Computed values

SevenNet-l3i5 (machine-learned potential) run on Ru4Rh (I4/m) finished: formation energy from the elements = 0.06 eV/atom
r2SCAN+rVV10 run on trigonal CoAu2CuSn4 (P3m1) finished: N(E) within ~0.2 eV of EF = 0.398 states/eV per atom
PET-OMAD-S (machine-learned potential) run on orthorhombic Zr3Bi2Ga (Cmcm) finished: frequency of the lowest Γ-point optical mode (negative values denote imaginary frequencies) = 27.70 cm-1
PBEsol+D3 run on rhombohedral ZnSiO3 (R32) (remark: doubtful) finished: hole effective mass (harmonic mean over directions) = 1.283 m_e
PET-MAD-S 1.6 (machine-learned potential) run on rhombohedral Au2PSe (R-3m) finished: elastic modulus C44 = 41.25 GPa, ν_VRH = 0.415, longitudinal acoustic velocity (polycrystalline average) = 3.550 km/s, transverse elastic wave velocity in the polycrystal = 1.349 km/s, Debye temperature (elastic) = 171.6 K
DFT (PBEsol) run on triclinic KPH (P1), uniaxial [100] strain of +1.5% finished: E_strained − E_unstrained = -0.117 meV/atom, stress along the uniaxial loading direction (positive for tension) = 0.152 GPa
HSE06 hybrid DFT run on tetragonal ordered In0.75Ga0.25As (I4/mmm), under 2 GPa finished: N(E) within ~0.2 eV of EF = 0.496 states/eV per atom
HSE03 run on rhombohedral Sc2S2Se (R-3m) finished: calculated band-gap energy = 2.53 eV
r2SCAN meta-GGA run on FrCrTe2 (R-3m) finished: elastic modulus C44 = 20.93 GPa, highest spin magnetic moment among all atomic sites = 3.430 μB, ν_VRH = 0.244, longitudinal acoustic velocity (polycrystalline average) = 3.070 km/s, transverse elastic wave velocity in the polycrystal = 1.787 km/s, Debye temperature (elastic) = 182.6 K
HSE06 hybrid DFT run on rhombohedral TaNb2WC4 (R-3m), R-3m site ordering, fraction of unlike pairs = 20% (remark: doubtful: it includes the strain energy of another functional's geometry) finished: energy relative to the R3m ordering with 20% unlike pairs = -1.588 meV/atom
r2SCAN meta-GGA run on tetragonal ScCr4C4 (I4/m), cell parameters taken from YCr4C4 finished: N(E) within ~0.2 eV of EF = 0.839 states/eV per atom
r2SCAN meta-GGA run on Rh4LiGaGe2 (P4/mmm), on the lattice of Co4LiGaGe2 finished: average nearest-neighbor distance ⟨dNN⟩ = 2.434 Å, mean distance between the rhodium site and the 8 closest atoms = 2.437 Å
HSE06 hybrid DFT run on SrSiO3 (Pm-3m), -1% biaxial strain in the (001) plane finished: calculated band-gap energy = 4.89 eV
DSH run on Na2TeF6 (P-31m), P-31m order with 67% unlike pairs finished: threshold energy for strong absorption (10 per micrometer) = 8.217 eV, reflectivity at 589 nm = 3.617 %, refractive index at a wavelength of 589 nm = 1.470, optical constant k at λ = 589 nm = 0.000, refractive index at a wavelength of 193 nm = 1.642, optical constant k at λ = 193 nm = 0.000
r2SCAN meta-GGA run on monoclinic Cu4Ge2SeSTe4 (Cm) finished: lattice parameter a = 7.035 Å, unit cell dimension b = 12.33 Å, c lattice constant = 7.035 Å, density ρ = 5.792 g/cc, average nearest-neighbor distance ⟨dNN⟩ = 2.415 Å, lattice angle β of the conventional cell = 106.4 deg
r2SCAN+SOC run on rhombohedral Ta4C3P (R-3m) finished: formation energy from the elements = -0.68 eV/atom
DFT (PBEsol) run on cubic Mn3Cr5 (Im-3m) finished: N(E) within ~0.2 eV of EF = 1.479 states/eV per atom
PBEsol+DMFT run on hexagonal Cd2WVN4 (P-6m2), cell parameters taken from Cd2WMoN4 finished: calculated band-gap energy = 0.00 eV
DFT (PBEsol) run on tetragonal Hf6TiMnPd4 (I4mm), [110], [001] shear strain component = +1.5% (remark: not the ground state) finished: N(E) within ~0.4 eV of EF = 0.809 states/eV per atom, spin polarisation of the electronic states near the Fermi level = 9.22 %, highest spin magnetic moment among all atomic sites = 3.061 μB, E_strained − E_unstrained = 0.706 meV/atom, shear stress component = 0.914 GPa
HSE06 hybrid DFT run on tetragonal Rb2GeH5F (I4mm), cell parameters taken from Rb2SiH5F finished: elastic modulus C33 = 26.11 GPa, elastic modulus C44 = 9.17 GPa, ν_VRH = 0.296, longitudinal acoustic velocity (polycrystalline average) = 3.119 km/s, transverse elastic wave velocity in the polycrystal = 1.678 km/s, Debye temperature (elastic) = 223.4 K
DFT (PBEsol) run on monoclinic Pt3ZnPbSb (P21/m) finished: N(E) within ~0.4 eV of EF = 0.373 states/eV per atom, ΔE relative to the Amm2 configuration = -10.75 meV/atom
r2SCAN+rVV10+SOC run on MnN2O2 (P-3m1) finished: highest spin magnetic moment among all atomic sites = 2.971 μB, maximum absolute site-resolved orbital moment m_orb = 0.016 μB
DD-r2SCANH run on vacancy-ordered double perovskite Rb2SeBr6, uniaxial [111] strain of +2.4% finished: calculated band-gap energy = 3.44 eV
PET-OMat-S (machine-learned potential) run on orthorhombic AgCu2PTe4 (Ama2) finished: formation energy from the elements = 0.03 eV/atom
r2SCAN meta-GGA run on orthorhombic CoNi7B4 (Amm2), uniaxial [001] strain of -1% finished: net magnetic moment μ = 0.13 Bohr magnetons per atom
r2SCAN meta-GGA run on tetragonal Sr2Cu2BiSb (P-4m2), cell parameters taken from Ca2Cu2BiSb finished: K0 = 80 GPa
DFT (PBEsol) run on ZrGeO4 (R-3m) (remark: without LO-TO splitting) finished: maximum zone-center phonon frequency (no LO-TO splitting) = 565 cm-1; vs measured: ZrGeO4 (I41/a): highest zone-centre phonon = 802 cm⁻¹ (powder, Raman spectroscopy)
HSE06 hybrid DFT run on tetragonal Rb2TeCl4Br2 (I4/mmm) finished: density ρ = 3.284 g/cc, average nearest-neighbor distance ⟨dNN⟩ = 2.848 Å, lattice parameter a = 7.534 Å, c lattice constant = 10.69 Å, mean distance between the rubidium site and the 12 closest atoms = 3.773 Å
HSE06 hybrid DFT run on orthorhombic ordered Sc0.2Al0.8N (Immm), biaxially strained by -2.4% in the (001) plane finished: calculated minimum vertical band gap = 2.990 eV, median of the optical transition energies = 10.34 eV; vs measured: Sc0.2Al0.8N (wurtzite, P63mc): band gap = 5.4 eV (film, optical absorption)
LDA+SOC run on orthorhombic BeCl2 (Ibam), cell parameters taken from BeBr2 finished: calculated band-gap energy = 5.81 eV
SevenNet-l3i5 (machine-learned potential) run on tetragonal Cu5Al2 (I4/mmm), under 2.5 GPa finished: average volume per atom = 12.3 A^3/atom
MACE-MPA-0 (machine-learned potential) run on Ti3VFe4 (P4/mmm) finished: formation energy from the elements = -0.33 eV/atom